{"compound": "δ-HfN", "system": "under biaxial strain of -1.6% in the (001) plane", "method": "GGA-PBE", "lowest optical phonon at the zone centre (negative if imaginary) [cm⁻¹]": 470.0}
{"compound": "ST12 Si", "method": "r2SCAN meta-GGA", "volume [Å³/atom]": 18.4, "experiment": "Si (Fd-3m): volume 20.02 Å³/atom (298 K, diffraction)"}
{"compound": "pyrite-type SiO2", "space_group": "Pa-3", "system": "at 8 GPa", "method": "GGA-PBE", "lattice constant a [Å]": 4.466, "density [g/cm³]": 4.481, "mean distance to the nearest neighbour [Å]": 1.825, "shortest distance from Si to another atom [Å]": 1.825, "experiment": "SiO2 (amorphous, fused quartz) at ambient pressure: density 2200 kg/m³ (298 K)"}
{"compound": "CuS", "space_group": "P42/mmc", "method": "GGA-PBEsol", "energy of formation [eV/atom]": -0.16, "experiment": "CuS (P63/mmc): formation enthalpy -53.1 kJ/mol (298 K)"}
{"compound": "CdSiN2", "space_group": "R3m", "system": "-0.5% biaxial strain in the (0001) plane", "method": "DFT-LDA", "volume [Å³/atom]": 11.7}
{"compound": "YSc3AlInN6", "space_group": "Pmm2, #25", "method": "SevenNet-l3i5 (machine-learned potential)", "volume [Å³/atom]": 12.0}
{"compound": "Hf2CSi", "space_group": "Pmmn", "system": "at 6 GPa", "method": "r2SCAN+SOC", "calculated band gap [eV]": 0.00}
{"compound": "NiPt", "space_group": "P-6m2, #187", "system": "under uniaxial strain of +1.2% in the [0001] direction", "method": "DFT-LDA", "volume [Å³/atom]": 12.9}
{"compound": "GaAl7N8", "space_group": "P3m1, #156", "system": "under biaxial strain of -0.75% in the (0001) plane", "method": "GGA-PBE", "lattice constant a [Å]": 3.116, "lattice constant c [Å]": 20.27, "density [g/cm³]": 3.611, "mean distance to the nearest neighbour [Å]": 1.900, "shortest distance from Al to its first shell of neighbours [Å]": 1.895, "longest distance from Al to its first shell of neighbours [Å]": 1.911}
{"compound": "YScAs2", "space_group": "P4/mmm", "method": "PW91", "energy of formation [eV/atom]": -1.46}
{"compound": "AgAuCuSn", "space_group": "P3m1, #156", "system": "under biaxial strain of -3% in the (0001) plane", "method": "GGA-PBEsol", "volume [Å³/atom]": 18.7}
{"compound": "BiSBr", "system": "isolated sheet, isotropic in-plane strain of -0.75%", "method": "GGA-PBEsol", "mean distance to the nearest neighbour [Å]": 2.819, "height between the outermost atoms [Å]": 6.549, "shortest distance from Bi to its first shell of neighbours [Å]": 2.783, "longest distance from Bi to its first shell of neighbours [Å]": 2.891}
{"compound": "Ni4Cd3Ge3", "space_group": "P2/m, #10", "system": "pressure: 15 GPa", "method": "GGA-PBEsol", "density of states within about 0.2 eV of the Fermi level [states/eV per atom]": 0.316}
{"compound": "InB4AsSb4", "space_group": "R3m", "method": "AM05", "energy of formation [eV/atom]": 0.33}
{"compound": "VCoSi", "space_group": "F-43m, #216", "system": "under uniaxial strain of +2% in the [001] direction", "method": "GW (G₀W₀@PBE)", "calculated smallest direct gap [eV]": 1.666}
{"compound": "Cu2CoMnO4", "space_group": "I-4m2, #119", "system": "under biaxial strain of -0.5% in the (001) plane", "method": "GGA-PBEsol", "net moment [μB/atom]": 0.57}
{"compound": "MoVF6Cl2", "space_group": "Fm-3m, #225", "method": "GGA-PBE", "remark": "not the ground state", "net moment [μB/atom]": 0.30}
{"compound": "MoSSe", "space_group": "P-6m2", "system": "+2.25% shear strain between [1-100] and [0001]", "method": "rev-vdW-DF2", "mean distance to the nearest neighbour [Å]": 2.474, "shortest distance from Se to its first shell of neighbours [Å]": 2.525, "longest distance from Se to its first shell of neighbours [Å]": 2.527}
{"compound": "MoZrTaS6", "system": "isolated sheet, with the lattice vectors of MoZrTaSe6", "method": "WC", "density of states within about 0.2 eV of the Fermi level [states/eV per atom]": 0.537, "largest spin moment on one atom [μB]": 1.468}
{"compound": "MgO2", "space_group": "R-3m, #166", "method": "PW91", "calculated smallest direct gap [eV]": 2.339, "experiment": "MgO2 (Pa-3): optical gap 4.41 eV (nanostructure, UV-Vis absorption)"}
{"compound": "AlPS4", "space_group": "P-42c", "system": "+1.6% biaxial strain in the (001) plane", "method": "PBE+D3(BJ)", "volume [Å³/atom]": 23.5, "experiment": "unstrained AlPS4 (P222): volume 23.99 Å³/atom (diffraction)"}
{"compound": "Nd7Mn4InSi12", "space_group": "P4/m", "method": "GGA-PBE", "volume [Å³/atom]": 19.6}
{"compound": "BaAl2RuO6", "space_group": "R32, #155", "method": "LAK", "density of states within about 0.2 eV of the Fermi level [states/eV per atom]": 0.090}
{"compound": "SnGeSi2O8", "space_group": "C2, #5", "system": "under biaxial strain of -1% in the (010) plane", "method": "PBE0@PBE", "calculated smallest direct gap [eV]": 6.113}